First-principles data

defect chalcopyrite cadmium thioaluminate (I-4)
functional: DFT (r2SCAN)
calculated band gap: 3.36 eV
observed: band gap 4.2 eV (tetragonal, approximate)

NbO (Pm-3m), at 6 GPa
functional: DFT-PBEsol
calculated band gap: 0.00 eV
observed: NbO (Pm-3m) at ambient pressure: band gap 0 eV (a metal, no gap)

bcc potassium metal, at 2 GPa
functional: DFT (r2SCAN)
calculated band gap: 0.00 eV
observed: K (Im-3m) at ambient pressure: band gap 0 eV (a metal, no gap)

antiperovskite CdCNi3 (Pm-3m)
functional: AM05
calculated band gap: 0.00 eV
observed: band gap 0 eV (cubic anti-perovskite, a metal, no gap)